IrAl2 (space group P4/mmm); PBE (remark: without LO-TO splitting); ω_max(Γ) 368 1/cm
Al4P2AsSb (space group Pmm2), +2% uniaxial strain along [010], other dimensions held; GFN1-xTB (tight binding) (remark: without LO-TO splitting); ω_max(Γ) 387 1/cm
InGa2Sb3 (space group C222); PET-OMat-S+D3(BJ) (machine-learned potential) (remark: without LO-TO splitting); ω_max(Γ) 211 1/cm
AgCu3As4S4 (space group Pm); PET-OMat-S (machine-learned potential) (remark: without LO-TO splitting); ω_max(Γ) 359 1/cm
CaY2FeO6 (space group R-3); MACE-MPA-0 (machine-learned potential) (remark: without LO-TO splitting); ω_max(Γ) 507 1/cm
BiSbTe3, sheet, +6% biaxial strain in its plane; PET-OMAD-S (machine-learned potential) (remark: without LO-TO splitting); ω_max(Γ) 145 1/cm
LaCu2 (space group P6/mmm); revPBE+D3(BJ) (remark: without LO-TO splitting); ω_max(Γ) 203 1/cm
galena (lead(II) sulfide) (space group Fm-3m); r²SCAN+rVV10 (remark: without LO-TO splitting); ω_max(Γ) 77 1/cm [expt.: highest zone-centre phonon 65.04 cm⁻¹ (300 K, zone-centre TO phonon)]